palladium (Fm-3m), (001) biaxial strain, ε = +0.75% / MEAM (force field) / atomic volume: 14.8 Å³/atom; vs measured: unstrained Pd (Fm-3m): volume 14.71 Å³/atom (diffraction)
Al2 Ga1 N2 P1 (P3m1) / PBEsol / Θ_D (elastic): 549.5 K
α-lithium oxide / GW (G0W0@PBE) / calculated smallest direct gap: 7.867 eV
Al1 Cu1 Ir1 (P3m1) / AM05 / calculated band-gap energy: 0.00 eV
C2 Si1 Ti1 (P-4m2), (110) biaxial strain, ε = +1% / rSCAN / atomic volume: 11.8 Å³/atom
sudburyite (PdSb) (P63/mmc) / PET-OMat-S (machine-learned potential) / atomic volume: 21.1 Å³/atom; vs measured: volume 20.10 Å³/atom (diffraction)
InB3N4 (P-43m), -0.75% biaxial strain in the (001) plane / PBEsol+D3 / m_e*: 0.90 m0
RuAg (R-3m) / PBEsol / density of states within about 0.2 eV of the Fermi energy: 1.291 states/eV per atom / mean Fermi velocity ⟨v_F⟩: 3.729 10⁵ m/s / Drude plasma energy ħω_p averaged over directions: 7.115 eV / ω_p (basal plane): 7.619 eV / free-carrier plasma energy in the c direction: 5.979 eV / product of resistivity and electron mean free path, averaged over directions: 5.359 10⁻¹⁶ Ω m²